Simulation summary

ordered CdS$_{0.5}$Se$_{0.5}$ (No. 26), (010) facet, film 21.9 angstroms in thickness
functional: PET-OMat-S (machine-learned potential)
surface energy γ: 0.26 J/m^2

ordered SnGe$_{0.5}$Si$_{1.5}$N$_4$ (No. 6)
functional: AM05
calculated bandgap energy: 1.84 eV

hcp zinc metal (No. 194), Cd substitutional (Cd$_{Zn}$), with 4.17% cadmium
functional: PBE
cell length a: 2.663 Å
lattice constant c: 5.024 Å
average nearest-neighbor distance at the 12-coordinate dopant site: 2.868 Å
relative variation of the volume per atom: 2.986 %

Br$_6$CrFe (No. 146)
functional: LDA
remark: not the ground state; doubtful: it includes the strain energy of another functional's geometry
enthalpy of formation: -0.94 eV atom⁻¹

MgSiN2 (R-3m)
functional: PET-MAD-S 1.6 (machine-learned potential)
volume per atom: 8.4 Å3/atom

NbS$_2$Se$_2$W (No. 8)
functional: optB88-vdW
remark: doubtful
density of states within about 0.4 eV of the Fermi energy: 0.443 states/eV per atom

ordered Hf$_{0.25}$Zr$_{0.25}$Ti$_{0.5}$GeSi (No. 5)
functional: PBEsol
average distance from Hf to its 10 nearest neighbors: 2.780 Å
average distance from Zr to its 10 nearest neighbors: 2.786 Å

Hg$_2$MgTe$_3$ (No. 119), (100) facet, film 9.2 angstroms in thickness
functional: PBE+D3
electron affinity: 3.93 eV

SSeW (No. 160), free-standing 2D crystal, thickness of 4 layers
functional: LDA
remark: doubtful: so small a gap may close between the k-points
calculated bandgap energy: 0.04 eV
expt.: SSeW (R3m): optical gap = 1.77 eV (film, 1 layer, 295 K, micro-photoluminescence peak)

Au (Fm-3m), (111) surface, 16.5 Å film
functional: PET-MAD-S 1.6 (machine-learned potential)
surface energy γ: 0.83 J/m^2
expt.: Au (fcc, Fm-3m): mean surface energy = 1.4 J/m²

BaSi2 (P6/mmm), (11-20) surface, 16.4 Å film
functional: PBEsol
mean nearest-neighbour distance: 2.713 Å
distance between the top and bottom atomic planes of the slab: 14.79 Å
minimum atomic pair distance r$_{min}$: 2.349 Å

MoSTe (R3m), sheet, 3 layers
functional: WC
remark: doubtful
E$_{vac}$ − E$_F$: 3.50 eV